Calculated properties

Task: estimate the PBEsol result for MoN2Zr in No. 187 (+2% biaxial strain in the (10-10) plane).
Answer: average volume per atom 11.0 Å^3/atom

Task: estimate the MACE-MPA-0 (machine-learned potential) result for NbP2Ta in No. 44 (-0.5% uniaxial strain along [010]).
Answer: average volume per atom 15.5 Å^3/atom

Q: What does PBE give for Li2HfO3 in C2/m (+2% biaxial strain in the (001) plane)?
A: The average volume per atom is 11.3 Å^3/atom.

Task: estimate the MACE-MPA-0 (machine-learned potential) result for S2SeZn3 in No. 44.
Answer: average volume per atom 21.3 Å^3/atom

Task: estimate the MACE-MPA-0 (machine-learned potential) result for Nb2RuCo in P4/mmm (remark: doubtful: it relaxed to a cell whose proportions differ from the given one's by over 8%).
Answer: average volume per atom 15.4 Å^3/atom

Task: estimate the PET-OMat-S (machine-learned potential) result for Li2O6SnW in No. 146.
Answer: average volume per atom 10.9 Å^3/atom

Q: What does PBEsol+D3 give for wurtzite GaAs in P63mc (+1% biaxial strain in the (10-10) plane)?
A: The average volume per atom is 23.1 Å^3/atom.
Experiment gives unstrained GaAs (F-43m) a volume of 22.59 Å³/atom (diffraction).

Q: What does PBE give for Li2O6TiW in No. 146 (+1.2% uniaxial strain along [0001])?
A: The average volume per atom is 10.4 Å^3/atom.

Q: What does PBEsol give for Fe2Mn in No. 12 (-1.6% biaxial strain in the (010) plane)?
A: The average volume per atom is 10.2 Å^3/atom.

Task: estimate the SevenNet-l3i5 (machine-learned potential) result for Cu2In2S3Se in No. 5 (-0.5% biaxial strain in the (001) plane).
Answer: average volume per atom 22.5 Å^3/atom

Task: estimate the PBEsol result for GaInSe3 in No. 155.
Answer: average volume per atom 23.3 Å^3/atom

Q: What does PET-OMat-S (machine-learned potential) give for AsCl2KTi in No. 187?
A: The average volume per atom is 28.3 Å^3/atom.

Q: What does PBEsol give for CMo4N3Ti8 in No. 164 (at 16 GPa)?
A: The average volume per atom is 12.0 Å^3/atom.

Task: estimate the PBE result for anatase O2Ti (-0.75% uniaxial strain along [001]).
Answer: average volume per atom 11.7 Å^3/atom
Experiment gives unstrained O2Ti (I41/amd) a volume of 11.35 Å³/atom (298 K, diffraction).

Task: estimate the LDA result for Cs3CoBr5 in I4/mcm (-2% biaxial strain in the (001) plane).
Answer: average volume per atom 34.3 Å^3/atom
Experiment gives unstrained Cs3CoBr5 (I4/mcm) a volume of 37.39 Å³/atom (diffraction).

Task: estimate the r2SCAN result for Ge2MgSb4Sn in No. 8.
Answer: average volume per atom 26.6 Å^3/atom

Task: estimate the r2SCAN result for MoO12W3 in No. 8 (-2.4% uniaxial strain along [100]).
Answer: average volume per atom 14.0 Å^3/atom

Task: estimate the CHGNet 0.3.0 (machine-learned potential) result for AgBr2K in No. 164 (-0.75% biaxial strain in the (0001) plane).
Answer: average volume per atom 29.9 Å^3/atom

Q: What does SevenNet-l3i5 (machine-learned potential) give for HfN3NbTi in No. 107 (+0.5% uniaxial strain along [110])?
A: The average volume per atom is 10.9 Å^3/atom.

Task: estimate the LAK result for Hg2S3SeZn2 in No. 156.
Answer: average volume per atom 24.7 Å^3/atom

Q: What does MACE-MPA-0 (machine-learned potential) give for C5Ta2V2W in No. 166?
A: The average volume per atom is 10.2 Å^3/atom.

Q: What does r2SCAN+rVV10 give for 1T-HfS2 in No. 164?
A: The average volume per atom is 22.4 Å^3/atom.

Q: What does SevenNet-0 (machine-learned potential) give for CdO6V2 in No. 12?
A: The average volume per atom is 14.7 Å^3/atom.
In experiments on it, the volume is 12.01 Å³/atom (diffraction).

Q: What does rev-vdW-DF2 give for MoSeTe in No. 187 (+2% biaxial strain in the (0001) plane)?
A: The average volume per atom is 23.5 Å^3/atom.